Formula  Symmetry  System  Method  Remark  Result  measured
monoclinic InSbS2Se  P21/m, no. 11  two-dimensional structure, 2-layer-thick film  TM  -  ionization potential 5.8 eV  -
monoclinic hafnium tantalum niobium sulfide (HfTaNb2S8)  C2/m, no. 12  two-dimensional structure, 1-layer  HSE06+D3(BJ)  -  electronic density of states near the Fermi level (within about 0.2 eV) 0.269 states/eV per atom  -
trigonal strontium tin fluoride (SrSnF6)  P312, no. 149  Sb_Sn defect, 1 in every 6 substituted  r2SCAN meta-GGA  -  total spin magnetic moment of the cell 1 Bohr magnetons; largest local spin magnetic moment μ_spin 0.238 Bohr magnetons  -
rhombohedral intermetallic IrRhCoNi(11-20) surface  R3m, no. 160  7.9 Å thick film  r2SCAN meta-GGA  -  magnetic moment 0.9 μB per atom  -
tetragonal intermetallic Hf2TaIr  P4/mmm, no. 123  neutral Ta_Ir defect, 32 atoms per supercell  rev-vdW-DF2  -  electronic density of states near the Fermi level (within about 0.4 eV) 0.919 states/eV per atom  -
tetragonal intermetallic La4YSn3(101) surface  I4/mcm, no. 140  11.1 Å thick film  r2SCAN meta-GGA  -  surface energy per unit area 0.9 J/m2  -
trigonal niobium molybdenum aluminum carbide (NbMo3Al2C2)  P3m1, no. 156  Ge_Al defect (next to 6 Al, 3 Mo and 3 Nb), 1 in every 8 substituted  r2SCAN meta-GGA  -  substitution energy E_sub 0.6 eV  -
CdCoOS  P4/nmm  -  DFT (PBEsol)  -  lattice constant a 3.728 angstrom; length of lattice vector c 8.380 angstrom; ρ_calc 6.257 g/cm³; mean nearest-neighbour (NN) spacing 2.183 angstrom; smallest interatomic separation 1.915 angstrom  -
cubic intermetallic Mg3Tb  Fm-3m, no. 225  -  OFR2  doubtful  electronic density of states near the Fermi level (within about 0.2 eV) 2.006 states/eV per atom; Fermi-surface average of vF 1.327 10⁵ m/s; spin polarization near the Fermi level -79.58 %  -
orthorhombic manganese boride (MnB)  Cmcm, no. 63  -  r2SCAN meta-GGA  -  lattice constant a 2.973 angstrom; cell parameter along the b axis 7.623 angstrom; length of lattice vector c 2.944 angstrom; ρ_calc 6.545 g/cm³; mean nearest-neighbour (NN) spacing 1.987 angstrom; smallest interatomic separation 1.804 angstrom  a = 3.01, b = 7.639, c = 2.942 Å (single crystal, single-crystal X-ray diffraction, on the paper's own axes); MnB (FeB type, Pnma): density 6.45 g/cm³ (directly measured, not X-ray, direct density measurement)
monoclinic gadolinium oxide (GdO2)  C2/m, no. 12  (010)-oriented surface, 5.8 Å thick film  HISS  doubtful: it includes the strain energy of another functional's geometry  surface energy per unit area 1.4 J/m2  -
Rb2CuTaS4  Fddd  (100) surface, 6.9 Å film  r2SCAN meta-GGA  -  mean nearest-neighbour (NN) spacing 2.497 angstrom; separation of the film's two opposite outermost atomic planes 5.992 angstrom; smallest interatomic separation 2.139 angstrom  -
triclinic cadmium mercury telluride (CdHg5Te6)  P1, no. 1  Zn_Hg defect (site 3 of 5), 1 in every 10 substituted  WC  -  computed E_gap (HOMO-LUMO) 0.000 eV  -
trigonal Na2TeF6  P312, no. 149  -  HSE06 hybrid DFT  -  computed energy band gap 5.0 eV  -
InGa7P7As  Cm  neutral Ga-on-P antisite (site 1 of 4), 32-atom cell, from the pure elements  PET-OMat-S (machine-learned potential)  -  formation energy 2.3 eV  -
K2Mn3S4  P2/c  neutral K vacancy (site 2 of 2), 36-atom cell  r2SCAN meta-GGA  not the ground state  average outward relaxation of the first-neighbor shell around the defect -0.064 angstrom; maximum host-atom displacement Δr_max 0.533 angstrom  -
trigonal scandium hafnium nitride (ScHfN)  P3m1, no. 156  (11-20)-oriented surface, 4.8 Å thick film  r2SCAN meta-GGA  -  electronic density of states near the Fermi level (within about 0.2 eV) 1.000 states/eV per atom  -
orthorhombic Cd3ZnSSe3  Amm2, no. 38  Sb_Zn defect, 1 in every 4 substituted  HSE06 hybrid DFT  -  computed largest energy gap near the Fermi level 1.315 eV; computed E_gap (HOMO-LUMO) 0.000 eV  -
tetragonal lutetium platinum silicide (LuPt2Si2)  P4/nmm, no. 129  Hf_Lu defect, 1 in every 8 substituted  MACE-MPA-0 (machine-learned potential)  -  substitution energy E_sub 1.1 eV  -
tetragonal intermetallic Zr6PtPd(100) surface  I4/mmm, no. 139  11.7 Å thick film  MACE-MPA-0 (machine-learned potential)  -  surface energy per unit area 1.4 J/m2  -
cubic intermetallic CrRh3  Pm-3m, no. 221  Mo_Cr defect, 1 in every 8 substituted  r2SCAN+rVV10  -  electronic density of states near the Fermi level (within about 0.4 eV) 0.965 states/eV per atom; spin polarization near the Fermi level 27.13 %; total spin magnetic moment of the cell 12 Bohr magnetons; largest local spin magnetic moment μ_spin 2.795 Bohr magnetons  -
cubic intermetallic Ti3Ru  Fm-3m, no. 225  -  DFT (PBEsol)  -  computed energy band gap 0.0 eV  -
orthorhombic yttrium scandium indium nitride (Y3Sc2InN6)  Pmm2, no. 25  -  r2SCAN meta-GGA  doubtful  electron band mass 0.28 m₀  -
baddeleyite-type TiO2  -  -  DD-RSH-CAM  -  computed largest energy gap near the Fermi level 4.657 eV; computed E_gap (HOMO-LUMO) 4.657 eV  TiO2 (phase not stated): band gap 3.03 eV (0 K)
tetragonal intermetallic CaAu2GaAl(100) surface  P4/nmm, no. 129  6.5 Å thick film  r2SCAN meta-GGA  -  surface energy per unit area 1.0 J/m2  -
tetragonal intermetallic Pd3Ni(100) surface  I4/mmm, no. 139  7.6 Å thick film  HSE06 hybrid DFT  -  computed energy band gap 0.0 eV  -
Pt4In  C2/c  Cd substituting for In, 1 in 6  DFT (PBEsol)  doubtful: it relaxed to a cell whose proportions differ from the given one's by over 8%  electronic density of states near the Fermi level (within about 0.4 eV) 0.648 states/eV per atom  -
rhombohedral vanadium tungsten tantalum carbide (V2WTa2C5)  R3m, no. 160  neutral v_C defect (site 3 of 5), 40-atom supercell, referenced to the pure elements  r2SCAN meta-GGA  doubtful: the cells may differ in a second way, such as a distortion that only some of them made, so their differences needn't come from the stated change  formation energy 0.2 eV  -
tetragonal zinc cadmium mercury telluride (ZnCd2HgTe4)  P-42m, no. 111  -  vdW-DF-C09  -  hole effective mass mh* harmonically averaged over directions 0.096 m₀  -
SrLa2  P-3m1  (10-10) surface, 13.1 Å film  HSE06 hybrid DFT  doubtful: it includes the strain energy of another functional's geometry  surface energy per unit area 0.6 J/m2  -
monoclinic calcium platinum rhodium silicide (Ca2PtRhSi2)  P21/m, no. 11  -  DFT-LDA  doubtful: it includes the strain energy of another functional's geometry  formation energy per atom -0.9 eV/atom  -
trigonal vanadium molybdenum gallium carbide (VMo3Ga2C2)  P3m1, no. 156  -  HSEsol  -  electronic density of states near the Fermi level (within about 0.4 eV) 0.457 states/eV per atom  -